Formula & Space group & Case & Theory & Remark & Result & experimental value \\
\hline
B19 VPt & - & - & r2SCAN & without LO-TO splitting & highest optical phonon frequency at Γ 256 cm-1 & - \\
strontium sulphide & R3m & - & PBEsol & - & computed min. direct gap 2.892 eV & SrS (NaCl structure, Fm-3m): smallest direct gap = 4.83 eV (2 K, at X) \\
ramsdellite-type titania & - & - & DD-PBE0 & - & computed min. direct gap 4.307 eV & TiO2 (anatase, I41/amd): smallest direct gap = 3.5 eV \\
Rb$_2$InScS$_4$ & P2/m & - & r2SCAN+D3(BJ)-ATM & doubtful & harmonic mean of the directional hole effective masses 0.823 m0 & - \\
ordered Mg$_{0.25}$Hg$_{0.75}$S$_{0.25}$Se$_{0.5}$Te$_{0.25}$ & Cm & ε$_{biax}$ = -2.4% in the (100) plane & r2SCAN & - & a-axis lattice constant 8.786 angstrom; b 8.499 angstrom; unit-cell parameter c 7.335 angstrom; crystallographic density D$_x$ 6.898 g cm⁻³; average distance from each atom to its closest neighbor 2.552 angstrom; minimum first-shell distance around Te 2.778 angstrom & - \\
LaZnPO & R-3m & -1.5% uniaxial strain along [11-20] & HSE06 & - & computed bandgap energy 2.0 eV & unstrained LaZnPO (phase not stated): optical gap = 1.7 eV (direct allowed; weak absorption tail below 3 eV, assigned with bulk data and calculations, optical absorption) \\
bismuth(III) telluride & I4$_1$md & - & LDA & - & lowest zone-center optical phonon frequency (negative if imaginary) -42.40 cm-1 & - \\
Rb$_3$SeF & Pm$\bar{3}$m & - & PBEsol+D3 & - & computed bandgap energy 2.0 eV & - \\
Rb$_2$TeBr$_5$Cl & I4 & - & r2SCAN & doubtful & harmonic mean of the directional hole effective masses 1.501 m0 & - \\
1T-silicon ditelluride & P$\bar{3}$m1 & ε_[11$\bar{2}$0] = -2%, uniaxial & HSE06+D3(BJ) & without LO-TO splitting & highest optical phonon frequency at Γ 358 cm-1 & - \\
Li$_2$AgSn & F$\bar{4}$3m & - & PBEsol & - & a-axis lattice constant 6.481 angstrom; crystallographic density D$_x$ 5.867 g cm⁻³; average distance from each atom to its closest neighbor 2.806 angstrom & a = 6.552 Å (diffraction) \\
C40 chromium disilicide & P6$_2$22 & ε_[11$\bar{2}$0] = +4.5%, uniaxial & GW (G0W0@HSE06) & - & computed bandgap energy 0.7 eV & unstrained CrSi2 (P6222): band gap = 0.3 eV (approximate) \\
MgAu$_2$ZnGa & P3m1 & - & optB88-vdW & - & computed bandgap energy 0.0 eV & - \\
Pb$_5$C$_2$Ge$_3$ & Cm & - & r2SCAN & - & formation energy from the elements 0.8 eV per atom & - \\
TiMo$_2$Pt & P4$_2$/mmc & - & EAM (force field) & - & c$_{44}$ 62.33 GPa; isotropic Poisson ratio (VRH) 0.334; speed of sound (longitudinal, polycrystalline) 5.345 km/s; shear sound speed (polycrystalline) 2.669 km/s; Debye temperature from elastic constants 351.1 K & - \\
Ge$_3$STe$_2$ & Cm & - & r2SCAN & - & average volume per atom 26 Å³/atom & - \\